Simulation summary

Crystal	Symmetry	System	Functional	Theoretical direct gap E_g,dir [eV]	lab value
orthorhombic BaSi2	Pnma	+1% uniaxial strain along [001]	DD-r2SCANH	1.573	BaSi2 (Pnma): smallest direct gap 1.39 eV (film, 500 nm, 295 K, direct absorption edge from photocurrent spectrum)
KH2PO3S	Cm	-	HSE	6.000	-
CsInRuH6	P312, No. 149	-	r²SCAN	2.474	-
NaTlCu2Te2	P-3m1	-	HSE	1.612	-